LiVN2 (I-42d) by SOGGA11 -> hole conductivity effective mass (directional harmonic mean) 1.311 m_e
SnAg4Sb (P4mm) by DFT-r2SCAN -> electronic density of states near the Fermi level (within about 0.2 eV) 0.300 states/eV per atom, Hill-averaged shear modulus GH 15.99 GPa, Hill-averaged Young's modulus 44.88 GPa, C11 98.92 GPa, C12 58.64 GPa, C13 65.34 GPa
ordered Mg0.5Zn0.5Se0.25Te0.75 (P-4m2) by DFT (LDA) -> hole conductivity effective mass (directional harmonic mean) 0.307 m_e, Hill-averaged shear modulus GH 17.16 GPa, Hill-averaged Young's modulus 46.06 GPa, C11 79.04 GPa, C12 24.75 GPa
ZnK2Cl4 (I4/mmm), on the lattice of Rb2ZnCl4 by DFT-HSE06 -> theoretical lowest direct band-gap energy E_dir 4.957 eV
ordered AlP0.625Sb0.375 (Pm), on the lattice of Ga8P5Sb3 by DFT-r2SCAN -> lowest ω_opt(Γ) (< 0 if imaginary) 46.51 cm⁻¹
AuYSrSe3 (Cmcm) by DFT-PBEsol -> E_f -1.5 eV per atom
ZnPtHfMg (F-43m), -0.75% biaxial strain in the (001) plane by MACE-MPA-0 (machine-learned potential) (remark: without LO-TO splitting) -> highest-frequency Γ mode without LO–TO splitting 261 cm⁻¹
GaAuO2 (R-3m) by MACE-MPA-0 (machine-learned potential) -> lowest ω_opt(Γ) (< 0 if imaginary) 88.40 cm⁻¹
InGa2Al2N5 (Imm2) by DFT-PBEsol -> me* 0.19 m_e
RbCsZnO2 (I4mm) by DFT-HSE06 -> theoretical E_gap 3.3 eV
Ga2Se2Te (R-3m), +1% biaxial strain in the (0001) plane, other dimensions held by SCAN -> electronic density of states near the Fermi level (within about 0.2 eV) 0.276 states/eV per atom
Ni2TiCoN (P4/mmm), on the lattice of CoPtNi2N by AM05 -> electronic density of states near the Fermi level (within about 0.4 eV) 1.401 states/eV per atom, maximum local spin moment 0.000 Bohr magnetons
Al2In3Zr3 (P-62m) by LDA (VWN) -> electronic density of states near the Fermi level (within about 0.2 eV) 0.633 states/eV per atom
ZnCu6Mo (P4/mmm) by DFT-r2SCAN -> electronic density of states near the Fermi level (within about 0.2 eV) 0.671 states/eV per atom
Sr2SiS4 (Ama2) by DFT-HSE06 -> theoretical lowest direct band-gap energy E_dir 4.434 eV; vs lab value: Sr2SiS4 (P21/m): optical gap 4.35 eV (roughly, the onset of absorption, at an unstated temperature, by diffuse reflectance, on a powder)
ZnBeS2 (Pmc2_1) by vdW-DF3-opt1 -> theoretical lowest direct band-gap energy E_dir 3.212 eV
SnTi2Sr3O9 (P-3m1), -3.6% uniaxial strain along [11-20], other dimensions held by DFT-r2SCAN -> theoretical E_gap 3.0 eV
cubic double perovskite WMnSr2O6 by PBEsol+U+SOC -> magnetization M 0.5 μ_B/atom
RuFrCl2F4 (P-1) by DFT-HSE06 (remark: not the ground state) -> magnetization M 0.4 μ_B/atom
Si4C3Ge (I-42m) by r²SCAN0 -> theoretical E_gap 1.6 eV
YTiIr2Al (I-4m2) by AM05 -> mean atomic volume 18 A^3/atom
AgNCO (Cmcm), -1% biaxial strain in the (100) plane by rVV10 -> E_strained − E_unstrained 0.183 meV atom⁻¹, average in-plane stress (tensile positive) -0.184 GPa
BeBaGeO4 (Cm) by DFT-r2SCAN -> theoretical E_gap 4.7 eV
Cu3Rh2Mo3 (P-4m2) by rev-vdW-DF2 -> theoretical E_gap 0.0 eV
ZnPtSi (P4/nmm) by DFT-r2SCAN -> resistivity ρ at 300 K 18 μΩ·cm
SnTaTi2 (P4/mmm) by DFT-PBEsol -> bulk elastic modulus 139 GPa
Pd4S (P-42_1c), +2% uniaxial strain along [110] by DFT-PBEsol -> electronic density of states near the Fermi level (within about 0.2 eV) 0.523 states/eV per atom, E_strained − E_unstrained 2.410 meV atom⁻¹, uniaxial tensile stress (negative in compression) 2.624 GPa
InAgPtSc (F-43m) by MACE-MPA-0 (machine-learned potential) -> Hill-averaged shear modulus GH 27.58 GPa, Hill-averaged Young's modulus 76.03 GPa, C11 114.7 GPa, C12 98.52 GPa, C44 58.67 GPa, Poisson's ratio (Hill) 0.378
InPdMg5 (P4/mmm) by DFT-PBEsol -> resistivity ρ at 300 K 7 μΩ·cm
ordered CuBr1.5Cl0.5 (Pm) by BEEF-vdW (remark: doubtful: it relaxed to a cell whose proportions differ from the given one's by over 8%) -> theoretical E_gap 0.0 eV
Al2Ga2Sb3As (P3m1) by SevenNet-0 (machine-learned potential) -> bulk elastic modulus 48 GPa
ScGd5TeO12 (P1) by DFT-HSE06 -> theoretical E_gap 4.7 eV